Simulation summary

Ge2SbAuTe5(11-20) [P3m1], 8.6 Å thick by PBEsol → electron affinity (EA) 4.30 eV
ordered In0.5Al0.5P0.5As0.5(11-20) [R3m], 4.1 Å thick by HSE06@PBE → electron affinity (EA) 3.35 eV
MoSeTe [Cm], two-dimensional crystal, 1 monolayer by r2SCAN+rVV10 (remark: doubtful) → electron affinity (EA) 3.59 eV
In3As2Sb(100) [I-4m2], 6.6 Å thick by HSE06 → electron affinity (EA) 4.25 eV
rutile HfO2 [P42/mnm], (100) surface, 9.6 Å film by LDA → electron affinity (EA) 3.84 eV [measured: HfO2 (phase not stated): electron affinity 2.7 eV]
Sc2O3(0001) [R-3c], 9.6 Å thick by PBEsol → electron affinity (EA) 3.95 eV
BiSb3S2Te4(010) [Cm], 6.3 Å thick by PBE → electron affinity (EA) 4.51 eV
VOCl [Pmmn], two-dimensional crystal, 1 monolayer by r²SCAN → electron affinity (EA) 5.43 eV
Si2GeN4(010) [P2_1/m], 7.4 Å thick by PBE0@PBE → electron affinity (EA) 3.95 eV
Hf2ZrS6 [C2/m], two-dimensional crystal, 1 monolayer by vdW-DF-cx → electron affinity (EA) 5.31 eV
ordered GaP0.2As0.8(11-20) [R3m], 6.0 Å thick by HSE06+D3(BJ) → electron affinity (EA) 4.56 eV
Si2CGe(11-20) [P3m1], 3.5 Å thick by PBE → electron affinity (EA) 4.45 eV
TeO2 [P43212], (101) surface, 8.1 Å film by PBEsol → electron affinity (EA) 3.76 eV
ScSbSeTe2 [R3m], two-dimensional crystal, 1 monolayer by vdW-DF-C09 (remark: doubtful) → electron affinity (EA) 3.38 eV
pseudobrookite-type Ti3O5(001), 5.0 Å thick by PBEsol → electron affinity (EA) 3.99 eV
ordered Mg0.8Zn0.2O, slab cut parallel to the (100) plane, thickness ≈ 13 Å, indexed as {211} in the underlying cubic cell, Sn substituted for the outermost Mg by PBEsol → electron affinity (EA) 4.32 eV
PbCl2-type ThS2 [Pnma], (001) surface, 12.8 Å film by rSCAN → electron affinity (EA) 3.49 eV
α-SnSe, two-dimensional crystal, N = 4 layers by r2SCAN+rVV10 → electron affinity (EA) 3.65 eV [measured: SnSe (orthorhombic (GeS-type, Pnma)): electron affinity 4.03 eV ((100) face, photoemission plus optical absorption)]
PbSnTe2 [R-3m], (11-20) surface, 4.5 Å film by HSE06 → electron affinity (EA) 3.48 eV
InGaZnO4(11-20) [R3m], 8.4 Å thick by HSE06+D3(BJ)-ATM → electron affinity (EA) 4.22 eV
ordered Mg0.5Zn0.5O(11-20) [P3m1], 9.8 Å thick by BLYP → electron affinity (EA) 3.28 eV
AlBN2(11-20) [P3m1], 7.1 Å thick by LAK → electron affinity (EA) 2.33 eV
GeSb2SeTe3, sheet by LDA (remark: doubtful) → electron affinity (EA) 4.12 eV
ordered Sc0.25In0.25Al0.5N(11-20) [P3m1], 6.6 Å thick by LDA → electron affinity (EA) 3.65 eV